DFT results

Compound & Symmetry & System & Method & Remark & Result & experimental value \\
\hline
rhombohedral GeS & R3m, no. 160 & isolated sheet, 2 layers & rev-vdW-DF2 & doubtful & electron affinity 5.06 eV & GeS (Pnma): electron affinity 4.11 eV (photoemission ionisation energy minus band gap) \\
orthorhombic WMo$_3$C$_4$ (tungsten molybdenum carbide) & Imm2, no. 44 & - & rev-vdW-DF2 & doubtful: it includes the strain energy of another functional's geometry & E$_f$ -0.23 eV atom⁻¹ & - \\
In2SeS & P-6m2 & neutral S-on-In antisite (next to 1 In and 3 S), under +0.8% of biaxial strain in the (0001) plane, 32-atom cell & DFT (LDA) & doubtful & total magnetization of the cell 0.000 μ_B; largest local magnetic moment (spin contribution) 0.000 μ_B & - \\
gamma-TeO$_2$ (010) & - & 5.1 Å film & HSE03 & - & E$_{vac}$ − E$_{VBM}$ 6.64 eV & - \\